Calculated properties

DFT (PBEsol) gives NaLuS<sub>2</sub> (sodium lutetium sulfide) in R-3m, #166 an a of 3.850 Å and a unit cell dimension c of 19.756 Å. Experimentally, it has a = 3.891 Å (X-ray diffraction).
vdW-DF-cx gives C15 Co<sub>2</sub>Nb in Fd-3m, #227 an a of 6.655 Å. When it is measured, a = 6.778 Å (293 K, X-ray powder diffraction with Si internal standard).
revPBE+D3 predicts that Pd in Fm-3m has an a of 3.865 Å. In experiments on Pd (Fm-3m), a = 3.89 Å (fcc).
rev-vdW-DF2 gives Ga<sub>3</sub>Sc<sub>5</sub> in P6<sub>3</sub>/mcm, #193 an a of 8.049 Å and a unit cell dimension c of 5.895 Å. Measurements on it find a = 8.067, c = 6.036 Å (Si3Mn5 type).
DFT (PBE) gives CeB<sub>4</sub> (cerium tetraboride) in P4/mbm, #127 an a of 7.175 Å. Experimentally, it has a = 7.205, c = 4.09 Å (UB4 type, X-ray diffraction).
HSEsol gives B1 ytterbium telluride an a of 6.309 Å. In experiments on YbTe (Fm-3m), a = 6.34 Å (NaCl type).
optB86b-vdW predicts that CuSe<sub>3</sub>Br in Pmna, #53 has an a of 14.432 Å, a lattice parameter b of 4.486 Å and a unit cell dimension c of 7.677 Å. As measured, it has a = 14.363, b = 4.488, c = 7.696 Å (diffraction, on the paper's own axes).
vdW-DF2 predicts that ZnSO4·7H2O in P212121 has an a of 6.845 Å, a lattice parameter b of 12.085 Å and a unit cell dimension c of 12.265 Å.